First-principles data

- InGaN2 (R3m): DFT-PBEsol shear modulus (Hill average) 70.02 GPa, Young's modulus (Hill average) 182.6 GPa, elastic constant C11 262.2 GPa, elastic constant C12 100.6 GPa, elastic constant C13 88.49 GPa
- ordered Al0.5In0.5N (R-3m, no. 166): DFT-PBEsol shear modulus (Hill average) 134.7 GPa, Young's modulus (Hill average) 334.2 GPa, elastic constant C11 411.4 GPa, elastic constant C12 133.4 GPa, elastic constant C13 93.29 GPa
- AgLa (Pm-3m): MACE-MPA-0 (machine-learned potential) shear modulus (Hill average) 16.33 GPa, Young's modulus (Hill average) 44.00 GPa, elastic constant C11 62.03 GPa, elastic constant C12 41.14 GPa, elastic constant C44 22.03 GPa, Poisson's ratio (Hill average) 0.347; vs lab value: C11 = 60.3 GPa (270 K, elastic constant measurement), C12 = 43.2 GPa (270 K, elastic constant measurement), C44 = 20.9 GPa (270 K, elastic constant measurement)
- ScNi (Pm-3m, no. 221): PET-OMAD-S (machine-learned potential) shear modulus (Hill average) 46.70 GPa, Young's modulus (Hill average) 122.8 GPa, elastic constant C11 160.4 GPa, elastic constant C12 85.93 GPa, elastic constant C44 54.32 GPa, Poisson's ratio (Hill average) 0.315
- WGeSi (I4mm): SevenNet-l3i5 (machine-learned potential) shear modulus (Hill average) 94.17 GPa, Young's modulus (Hill average) 246.6 GPa, elastic constant C11 300.8 GPa, elastic constant C12 235.0 GPa, elastic constant C13 94.47 GPa, elastic constant C33 494.8 GPa
- BaAlGeH (P3m1, no. 156): DFT-PBEsol shear modulus (Hill average) 39.95 GPa, Young's modulus (Hill average) 95.04 GPa, elastic constant C11 129.5 GPa, elastic constant C12 30.02 GPa, elastic constant C13 26.03 GPa
- YRh2 (Fd-3m): PET-OMAD-S (machine-learned potential) shear modulus (Hill average) 68.41 GPa, Young's modulus (Hill average) 179.9 GPa, elastic constant C11 231.8 GPa, elastic constant C12 127.5 GPa, elastic constant C44 82.01 GPa, Poisson's ratio (Hill average) 0.315
- layered LiRhO2, under biaxial strain of -1% in the (0001) plane: DFT-PBEsol shear modulus (Hill average) 51.60 GPa, Young's modulus (Hill average) 137.5 GPa, elastic constant C11 260.9 GPa, elastic constant C12 129.3 GPa, elastic constant C13 81.85 GPa
- CdIrSi3 (I4mm, no. 107): PET-MAD-S 1.6 (machine-learned potential) shear modulus (Hill average) 36.46 GPa, Young's modulus (Hill average) 99.59 GPa, elastic constant C11 150.0 GPa, elastic constant C12 119.9 GPa, elastic constant C13 75.94 GPa, elastic constant C33 284.7 GPa
- wurtzite cadmium telluride (P63mc, no. 186): PET-OMAD-S (machine-learned potential) shear modulus (Hill average) 13.04 GPa, Young's modulus (Hill average) 35.33 GPa, elastic constant C11 57.93 GPa, elastic constant C12 33.95 GPa, elastic constant C13 27.89 GPa, elastic constant C33 68.59 GPa; vs lab value: CdTe (F-43m): shear modulus = 14.2 GPa; CdTe (zincblende, F-43m): Young's modulus = 37 GPa
- AlB2-type NbB2 (P6/mmm): PET-OMAD-S (machine-learned potential) shear modulus (Hill average) 184.1 GPa, Young's modulus (Hill average) 444.4 GPa, elastic constant C11 523.2 GPa, elastic constant C12 99.28 GPa, elastic constant C13 175.4 GPa, elastic constant C33 344.3 GPa; vs lab value: Young's modulus = 539 GPa (powder)
- lithium thiogallate (LiGaS2) (I-42d, no. 122): PET-OMAD-S (machine-learned potential) shear modulus (Hill average) 21.65 GPa, Young's modulus (Hill average) 56.02 GPa, elastic constant C11 64.66 GPa, elastic constant C12 29.05 GPa, elastic constant C13 39.27 GPa, elastic constant C33 64.41 GPa
- wurtzite ZnO (P63mc), +1% biaxial strain in the (0001) plane: DFT-PBEsol shear modulus (Hill average) 40.23 GPa, Young's modulus (Hill average) 110.2 GPa, elastic constant C11 200.6 GPa, elastic constant C12 121.4 GPa, elastic constant C13 106.3 GPa; vs lab value: unstrained ZnO (P63mc): Young's modulus = 119 GPa (ceramic, 298 K, 0.5% porosity), C12 = 121.1 GPa (single crystal); unstrained ZnO (hexagonal, P63mc): C13 = 106.1 GPa; unstrained ZnO (wurtzite, P63mc): shear modulus = 44 GPa (ceramic); unstrained ZnO (zincite, P63mc): C11 = 209 GPa (single crystal, 298 K)
- TiCuAl (F-43m, no. 216): SevenNet-0 (machine-learned potential) shear modulus (Hill average) 31.75 GPa, Young's modulus (Hill average) 86.71 GPa, elastic constant C11 155.2 GPa, elastic constant C12 83.57 GPa, elastic constant C44 29.31 GPa, Poisson's ratio (Hill average) 0.365
- HfZr2B6 (R-3m, no. 166): PET-OMAD-S (machine-learned potential) shear modulus (Hill average) 205.4 GPa, Young's modulus (Hill average) 473.3 GPa, highest zone-centre vibration of the computed cell 749.4 cm⁻¹, energy of mixing from HfB2 and ZrB2 in the P6/mmm structure -0.366 meV/atom, Poisson's ratio (Hill average) 0.152, longitudinal speed of sound in a polycrystal 7.970 km/s
- rock salt rubidium chloride, at p = 2 GPa: DFT-PBE shear modulus (Hill average) 9.06 GPa, Young's modulus (Hill average) 24.12 GPa, elastic constant C11 55.34 GPa, elastic constant C12 7.85 GPa, elastic constant C44 4.12 GPa; vs lab value: RbCl (Fm-3m) at ambient pressure: C44 = 4.7 GPa (295 K); RbCl (NaCl type, Fm-3m) at ambient pressure: C11 = 36.589 GPa (single crystal, 298 K, adiabatic); RbCl (cubic, Fm-3m) at ambient pressure: shear modulus = 7.5 GPa (293 K, polycrystal average from single-crystal data), Young's modulus = 21 GPa (polycrystal, 293 K), C12 = 6.2 GPa (298 K)